Computed values

## Cu2La (space group #191), at 1 GPa
PET-OMat-S (machine-learned potential) results
volume: 20.4 Å³ per atom
observed: Cu2La (P6/mmm) at ambient pressure: volume 20.81 Å³/atom (diffraction)

## Sc3InAlN5 (space group R3m), +3% biaxial strain in the (0001) plane
PBEsol results
electron effective mass: 0.40 electron masses

## Pb3GeSn2 (space group Imm2), +4.5% biaxial strain in the (010) plane, other dimensions held
MACE-MPA-0 (machine-learned potential) results
energy relative to the unstrained cell: 26.25 meV/atom
mean in-plane stress, positive in tension: 2.325 GPa

## Mg2SbS2 (space group P63/mmc)
PBE+D3(BJ) results
lowest optical phonon at the zone centre (negative if imaginary): -36.83 cm⁻¹

## AlLa3O6 (space group #38)
PBE results
volume: 14.9 Å³ per atom

## Mo2S3Se (space group #156), -2% uniaxial strain along [0001]
GFN1-xTB (tight binding) results
remark: doubtful: it relaxed to a cell whose proportions differ from the given one's by over 8%
electron effective mass: 0.80 electron masses

## rock-salt ClCs, -2% biaxial strain in the (001) plane
PBEsol results
lowest optical phonon at the zone centre (negative if imaginary): 89.30 cm⁻¹
mean electronic relative permittivity: 2.551
long-wavelength refractive index (mean over directions): 1.597
birefringence (extraordinary less ordinary index): -0.013
observed: unstrained ClCs (Fm-3m): refractive index 1.534 (at 589 nm, 6-coordinate polymorph); unstrained ClCs (Pm-3m): electronic permittivity 2.6 (table mostly at 300 K)

## HfSnS4 (space group Cmmm)
PBE results
volume: 23.4 Å³ per atom

## BrNa (space group #221)
revPBE results
formation energy: -1.57 eV per atom
observed: BrNa (B1, Fm-3m): formation enthalpy -359.8 kJ/mol (298 K)

## BeHg3S7Zn3 (space group #160)
PET-OMat-S (machine-learned potential) results
bulk modulus: 60 GPa

## S3Se2Zn5 (space group #44)
PBE results
density of states within about 0.2 eV of the Fermi level: 0.108 states/eV per atom

## Pb3S2Se (space group #164)
GW (G0W0 from PBE) results
calculated smallest direct gap: 0.626 eV

## As3Ga5Sb2 (space group #44)
PBE+D4 results
remark: doubtful: it includes the strain energy of another functional's geometry
formation energy: -0.18 eV per atom

## 3C-SiC (space group F-43m), -3% uniaxial strain along [110]
PBE results
static dielectric constant: 10.3
observed: unstrained SiC (3C, F-43m): static permittivity 9.75

## CoPb4Y2Zn4 (space group #25), +2% biaxial strain in the (010) plane
PBE results
density of states within about 0.4 eV of the Fermi level: 0.510 states/eV per atom
energy relative to the unstrained cell: 4.940 meV/atom
mean in-plane stress, positive in tension: 1.564 GPa

## Sr5Ni14B10 (space group Fmmm)
PBE results
calculated gap between filled and empty bands at the mesh's k-points, which can be wider than the band gap (0 if under 0.1 eV): 0.00 eV